compound & symmetry & theory & result & lab value \\
\hline
ordered Mg$_{0.5}$Hg$_{0.5}$Se & R3m, #160 & HSE06 & computed min. direct gap 1.12 eV; computed fundamental gap including spin–orbit effects 1.00 eV; computed min. direct gap (incl. SOC) 1.00 eV & - \\
Ba$_2$Pu$_3$O$_8$ & C2/m, #12 & HSE06 & computed min. direct gap 2.62 eV & - \\
C$_{22}$H$_{18}$CuLu$_2$N$_2$O$_{18}$ & P$\bar{1}$, #2 & HSE06 & computed min. direct gap 4.12 eV & - \\
CmTiO$_3$Cl & C2/m, #12 & r²SCAN & computed min. direct gap 2.94 eV & - \\
ordered BeSe$_{0.5}$S$_{0.5}$ & P$\bar{4}$m2, #115 & HSE06 & computed min. direct gap 3.63 eV; computed fundamental gap including spin–orbit effects 3.29 eV; computed min. direct gap (incl. SOC) 3.51 eV & - \\
Cd$_2$AsCl$_2$ & P2$_1$/c, #14 & HSE06 & computed min. direct gap 2.09 eV; computed fundamental gap including spin–orbit effects 1.91 eV & - \\
Cs2MoBrCl6 & P-1 & r2SCAN+U+rVV10 & computed min. direct gap 1.02 eV & - \\
AgPS$_2$ & C2/c, #15 & HSE06 & computed min. direct gap 2.59 eV; computed fundamental gap including spin–orbit effects 2.34 eV & - \\
ZnSe & - & GW (G₀W₀@r2SCAN) & computed min. direct gap 2.76 eV; Z$_{VBM}$ 0.78; quasiparticle weight at the conduction band minimum 0.81; computed fundamental gap including spin–orbit effects 2.64 eV; computed min. direct gap (incl. SOC) 2.64 eV & band gap 2.67 eV (300 K, direct), band gap 2.7 eV (p-type) \\
Tl$_3$CePu$_2$Te$_6$ & C2/m, #12 & HSE06 & computed min. direct gap 1.59 eV & - \\
YbMg2Bi2 & P-3m1 & HSE06 & computed min. direct gap 0.83 eV; computed fundamental gap including spin–orbit effects 0.23 eV; computed min. direct gap (incl. SOC) 0.28 eV & band gap 0.3 eV (powder, thermal gap from Arrhenius fit of intrinsic resistivity), band gap 0.2 eV (powder, thermal gap from Arrhenius fit of intrinsic resistivity) \\
ordered Rb$_{1.5}$Na$_{0.5}$CoBr$_4$ & P$\bar{3}$m1, #164 & HSE06 & computed min. direct gap 4.16 eV & - \\
Cs$_2$Li$_2$PaS$_4$ & C2/m, #12 & HSE06 & computed min. direct gap 2.08 eV & - \\
CsTlTe$_2$ & I4/mcm, #140 & HSE06 & computed min. direct gap 1.52 eV; computed fundamental gap including spin–orbit effects 0.65 eV; computed min. direct gap (incl. SOC) 1.48 eV & - \\
KZn4As2P & P4/mmm & HSE06 & computed min. direct gap 0.68 eV; computed fundamental gap including spin–orbit effects 0.60 eV; computed min. direct gap (incl. SOC) 0.60 eV & - \\
C$_{22}$H$_{24}$S$_2$ & P$\bar{1}$, #2 & HSE06 & computed min. direct gap 3.36 eV; computed fundamental gap including spin–orbit effects 3.36 eV & - \\